Calculated properties

| formula | symmetry | system | functional | remark | volume [Å³ per atom] | experiment |
|---|---|---|---|---|---|---|
| GaAlBN₃ | P3m1 | at 4.5 GPa | PBE | - | 9.3 | - |
| Ni₂AuSn | P4₂/mmc | - | PBE | - | 15.0 | - |
| calcite-type ScBO₃ | R3̄c | - | r2SCAN | - | 10.1 | volume 9.93 Å³/atom (diffraction) |
| Li₂SrGa₂ | I4/mmm | - | PBEsol | - | 21.4 | - |
| ZnMn2O4 | I41/amd | - | PET-OMat-S (machine-learned potential) | not the ground state | 11.3 | volume 10.80 Å³/atom (diffraction) |
| TaNb₃Sb₄ | Pmm2 | - | PBEsol | - | 20.7 | - |
| W2AlN3 | Immm | at 12 GPa | PBE | - | 9.2 | - |
| Ti₂IrNiSi₂ | P2₁/m | -1.5% uniaxial strain along [001] | PET-OMat-S (machine-learned potential) | - | 13.9 | - |
| TaCo | Pm3̄m | - | PET-OMat-S (machine-learned potential) | not the ground state | 14.6 | - |
| Sr₂HfPbO₆ | Pmm2 | - | PBEsol | - | 14.5 | - |
| Co₃Ni₂Si₁₀ | C2/m | -4.5% biaxial strain in the (001) plane | GFN1-xTB (tight binding) | - | 13.9 | - |
| Si₂GeO₆ | C2 | - | PBEsol | - | 13.1 | - |
| MgZn₇O₈ | Pm | +0.8% uniaxial strain along [010] | rigid-ion Morse (force field) | - | 11.7 | - |
| InGa₃O₆ | Cm | - | PBEsol | - | 11.7 | - |
| wurtzite SiC | - | started as wurtzite | PET-MAD-S 1.6 (machine-learned potential) | - | 10.4 | volume 10.34 Å³/atom (diffraction) |
| Nb₂Ru₄CuAl₃ | Amm2 | +1.6% biaxial strain in the (010) plane | PBEsol | - | 14.4 | - |
| KLaZr₂O₆ | P4/mmm | - | PBEsol+U | - | 13.9 | - |
| K3NaCr2O8 | P-3m1 | +1% biaxial strain in the (10-10) plane | CHGNet 0.3.0 (machine-learned potential) | - | 17.2 | unstrained K3NaCr2O8 (P-3m1): volume 15.97 Å³/atom (diffraction) |
| alpha-SnTe | - | - | r²SCAN+rVV10 | - | 32.2 | SnTe (Fm-3m): volume 31.45 Å³/atom (diffraction) |
| Ga₄PAs₂Sb | Pm | -1.5% biaxial strain in the (100) plane | r2SCAN | - | 23.0 | - |
| ZnSiN2 | P3m1 | +0.5% uniaxial strain along [0001] | PET-OMAD-S (machine-learned potential) | - | 10.5 | - |
| TaGa₃ | I4/mmm | +1% biaxial strain in the (001) plane | PBE | - | 16.4 | unstrained TaGa3 (I4/mmm): volume 16.05 Å³/atom (diffraction) |
| Ba₂STe | R3̄m | -1.5% biaxial strain in the (0001) plane | PBEsol | - | 36.0 | - |
| SeO₂ | P4₁2₁2 | - | PBEsol | - | 14.0 | SeO2 (P42/mbc): volume 14.58 Å³/atom (139 K, diffraction) |